Compound, Space group, System, Method, Remark, Result, measured
monoclinic ordered MoS₁.₅Se₀.₂₅Te₀.₂₅, Pm, under 4 GPa, HSE06@PBE, -, computed direct band gap 1.543 eV, -
monoclinic PdNi₃Si₄, Pm, "+2% strain along [001], no Poisson relaxation", DFT (PBEsol), -, "total energy per atom referenced to zero strain 3.610 meV per atom; σ (uniaxial, tension positive) 4.524 GPa", -
CuPt-ordered In₀.₅Ga₀.₅P, -, +1.5% biaxial strain parallel to (0001), MACE-MPA-0 (machine-learned potential), without LO-TO splitting, highest Γ-point phonon frequency 338 1/cm, "unstrained In0.5Ga0.5P (alloy, F-43m): highest zone-centre phonon 372 cm⁻¹ (infrared transmission)"
bct Si, I4/mmm, -, DFT-LDA, -, "elastic modulus C44 50.41 GPa; Poisson's ratio (Voigt–Reuss–Hill average) 0.280; hardness (Vickers, empirical estimate) 6.885 GPa; longitudinal sound speed in the polycrystalline material 8.170 km/s; transverse elastic wave velocity in the polycrystal 4.516 km/s; elastic Debye temperature θD 544.2 K", "Si (Fd-3m): Vickers hardness 1100 kgf/mm², longitudinal speed of sound 9050 m/s (average value), transverse speed of sound 5.34 km/s; Si (diamond, Fd-3m): Poisson's ratio 0.22 (single crystal), Debye temperature 645 K (300 K)"
VTaSe4, Cmmm, -1.5% uniaxial strain along [001], DFT (PBE), -, total magnetic moment per atom 0.29 μB/atom, -
simple cubic Bi, Pm-3m, -, DFT (PBE), -, elastic modulus C44 5.53 GPa; Poisson's ratio (Voigt–Reuss–Hill average) 0.337, "Bi (rhombohedral): Poisson's ratio 0.33 (polycrystal, derived from measured elastic moduli)"
orthorhombic ordered TiGa₀.₂₅Al₀.₇₅, Pmmm, +0.5% biaxial strain parallel to (010), MACE-MPA-0 (machine-learned potential), -, volume per atom 16.1 Å^3/atom, -
TiSn₂S₃Se₃, -, "isolated sheet, -0.5% uniaxial strain along the shortest lattice vector", PET-MAD-S 1.6+D3(BJ) (machine-learned potential), -, total energy per atom referenced to zero strain 0.140 meV per atom; uniaxial membrane stress (negative in compression) -0.278 N/m, -